Crystal  Symmetry  System  Theory  Remark  Result  measured
tetragonal PbAlAsSe  P4/mmm  -  PET-OMat-S (machine-learned potential)  without LO-TO splitting  maximum zone-center phonon frequency (no LO-TO splitting) 180 cm^-1  -
Mo2N  I41/amd  -1% uniaxial strain along [001]  LDA  -  cell volume per atom 11.5 Å3/atom  unstrained Mo2N (I41/amd): volume = 11.76 Å³/atom (diffraction)
cubic BaSrZrNbO₆  F4̄3m  biaxially strained by +1.6% in the (110) plane, cell otherwise fixed  RPBE  -  near-Fermi-level density of states (DOS, window half-width ≈ 0.2 eV) 0.217 states/eV per atom  -
3R-GaSe  -  -  LDA  -  second-order elastic constant C33 28.79 GPa; second-order elastic constant C44 9.24 GPa  -
face-centered cubic Pt  -  -  LDA  -  cell volume per atom 14.7 Å3/atom  volume = 15.08 Å³/atom (diffraction)
monoclinic ordered In₀.₅Ga₀.₂₅Al₀.₂₅As  Pm  (100) biaxial strain, ε = +3%  HSE  -  calculated smallest direct gap 0.487 eV  -
trigonal ScGe₂SbTe₅  P3m1  (0001) biaxial strain, ε = -1%  rev-vdW-DF2  -  calculated smallest direct gap 0.427 eV  -
hexagonal Hf₅ZrN₆  P6̄m2  (112̄0) biaxial strain, ε = -1.2%  MACE-MPA-0 (machine-learned potential)  -  cell volume per atom 11.6 Å3/atom  -
cubic NaBiSe₂  Fd3̄m  -  PBE+D3  -  cell volume per atom 26.9 Å3/atom  -
tetragonal SrLaInO₄  I4mm  -  GGA-PBE  -  lowest Γ-point phonon frequency excluding acoustic modes (imaginary reported as negative) -85.73 cm^-1  -
tetragonal CoNi₂GeAl₂  P4mm  uniaxial strain ∥ [110]: +1.2%  GGA-PBE  -  unit-cell parameter a 2.925 Å; c lattice constant 8.604 Å; ρ 6.835 g/cm³; mean nearest-neighbour (NN) spacing 2.493 Å; min. Ni–1NN distance 2.499 Å; distance from Ni to its farthest first-shell neighbor 2.925 Å  -
tetragonal ordered PbS₀.₂₅Se₀.₇₅  I4/mmm  -  GGA-PBEsol  -  total-energy difference E − E(ordered P4/mmm) 0.237 meV/atom  -
1T-CrS₂  -  (0001) biaxial strain, ε = +0.8%  rev-vdW-DF2  -  unit-cell parameter a 3.336 Å; c lattice constant 5.260 Å; ρ 3.803 g/cm³; mean nearest-neighbour (NN) spacing 2.344 Å; min. S–1NN distance 2.344 Å; distance from S to its farthest first-shell neighbor 2.344 Å  -
KNaFe4As4  Cmmm  spins alternating (001) planes  LDA  -  near-Fermi-level density of states (DOS, window half-width ≈ 0.2 eV) 0.849 states/eV per atom; spin polarisation in the vicinity of the Fermi level -61.91 %; highest spin moment of any atom 1.355 Bohr magnetons  -
rhombohedral MoSeTe  R3m  -  PBE+D3(BJ)  -  unit-cell parameter a 3.388 Å; c lattice constant 19.59 Å; ρ 7.739 g/cm³; mean nearest-neighbour (NN) spacing 2.593 Å; min. Mo–1NN distance 2.536 Å; distance from Mo to its farthest first-shell neighbor 2.707 Å  -
trigonal ordered Ge₀.₇₅Si₀.₂₅  P3m1  under +5.4% shear between [11̄00] and [0001]  GFN1-xTB (tight binding)  -  lowest Γ-point phonon frequency excluding acoustic modes (imaginary reported as negative) 54.63 cm^-1  -